Ca2Ga2O5 (Ima2) by r²SCAN -> electronic part of the relative permittivity (ε$_{el}$) 3.62, minimum optical vibrational frequency 114 cm^-1, highest Γ-point phonon frequency including LO–TO splitting 757 cm^-1, 1/ε$_∞$ − 1/ε_0 0.202
LiCa$_2$AuP$_2$ (Pnma) by r²SCAN -> volume 20 A^3/atom
AgInGeSe4 (I-4) by r²SCAN -> total magnetic moment per atom 0.0 μB per atom
KAsSe2 (P-1) by r²SCAN+rVV10 -> theoretical density 3.73 g/cm³, E$_{compound}$ − E$_{competing}$ phases 28 meV/atom, cohesive energy 3.03 eV atom⁻¹
BaCaSi (Pnma) by r²SCAN -> volume 33 A^3/atom
Cu$_3$GaBr$_2$Cl$_4$ (P31m) by r²SCAN+D4 -> calculated band gap 1.5 eV
AcCl3 (P63/m), compare: elements by LDA -> V$_0$ (LDA) 26.98 A^3/atom, formation energy in the local density approximation -2.756 eV atom⁻¹; vs experimental value: volume 28.74 Å³/atom (diffraction)
LiPF$_6$ (R-3) by r²SCAN -> electronic part of the relative permittivity (ε$_{el}$) 1.92
H$_{20}$Si$_{17}$O$_7$F$_{14}$ (P1) by r²SCAN+rVV10 -> theoretical density 1.71 g/cm³, E$_{compound}$ − E$_{competing}$ phases 32 meV/atom, cohesive energy 4.32 eV atom⁻¹
Sr$_3$Sc$_2$O$_5$Cl$_2$ (I4/mmm) by r²SCAN+rVV10 -> total magnetic moment per atom 0.0 μB per atom
Tl$_2$GeF$_6$ (Fm-3m) by r²SCAN+rVV10 -> enthalpy of formation -2.5 eV atom⁻¹
KAgSe (P4/nmm) by r²SCAN -> enthalpy of formation -0.8 eV atom⁻¹
SrIr2GeAs (I4mm) by r²SCAN -> theoretical density 10.29 g/cm³, E$_{compound}$ − E$_{competing}$ phases 26 meV/atom, cohesive energy 5.26 eV atom⁻¹, total DOS at the Fermi energy 0.34 per eV per atom
RbBa$_2$SbO (P4/mmm) by r²SCAN+rVV10 -> volume 31 A^3/atom
Cs$_3$BiBr$_6$ (P4$_2$/m) by r²SCAN -> total magnetic moment per atom 0.0 μB per atom
LiBiSe$_2$ (R-3m) by GGA-PBEsol -> calculated E$_g$ (direct) 0.90 eV
Na$_5$SnTe (P4/mmm) by r²SCAN -> total magnetic moment per atom 0.0 μB per atom
Ag$_4$SeS (Amm2) by r²SCAN with spin-orbit coupling -> valence-band-edge valley splitting calculated with r²SCAN 0.000 meV
Li$_2$PdCl$_6$ (P-31m) by r²SCAN+rVV10 -> theoretical density 3.13 g/cm³, cohesive energy 2.93 eV atom⁻¹
rhombohedral BaTiO$_3$ by an independent-particle absorption spectrum (r²SCAN+rVV10, shifted to HSE06's gap) -> birefringence value (Δn) at λ = 589 nm 0.070, n(589 nm) 2.31, calculated absorption onset relative to the band gap 0.32 eV; vs experimental value: BaTiO3 (P4mm): refractive index 2.4 (average); BaTiO3 (tetragonal, P4mm): size of the birefringence 0.072 (single crystal, at 546.1 nm)
MoSe$_2$O$_7$ (C2) by r²SCAN+rVV10 -> enthalpy of formation -1.2 eV atom⁻¹
AgTiO$_2$F (I4/mcm) by the Bethe-Salpeter equation (on r²SCAN's bands) -> lowest singlet exciton binding energy from the Bethe–Salpeter equation 0.208 eV, energy offset ΔE of the lowest optically bright exciton from the lowest singlet state 0.000 meV, total oscillator strength f$_{tot}$ of the first bright exciton 0.87 per nm³, oscillator strength f of the lowest-energy bright exciton, maximized over light polarization 1.3 per nm³, energy of the lowest singlet exciton relative to the lowest triplet 6.7 meV
Rb$_2$ZrO$_3$ (Cmcm) by r²SCAN+rVV10 -> enthalpy of formation -2.7 eV atom⁻¹
BaGa$_4$As$_4$O$_{13}$ (I-4) by r²SCAN -> enthalpy of formation -1.7 eV atom⁻¹